First-principles data

Within DFT (LDA), UGa3 (Pm-3m) is found to have a cell volume per atom of 18.0 Å³/atom. When it is measured, the volume is 19.16 Å³/atom (diffraction). Within DFT-r2SCAN, Hf1 Pd5 (Cmmm) is found to have a cell volume per atom of 15.6 Å³/atom. As2 In6 N3 P1 (P3m1) (P3m1 order with 8% unlike pairs) was studied in DFT-PBEsol, where its cell volume per atom equals 20.8 Å³/atom. β1-K2ThF6 was studied in DFT-r2SCAN, where its cell volume per atom equals 15.8 Å³/atom.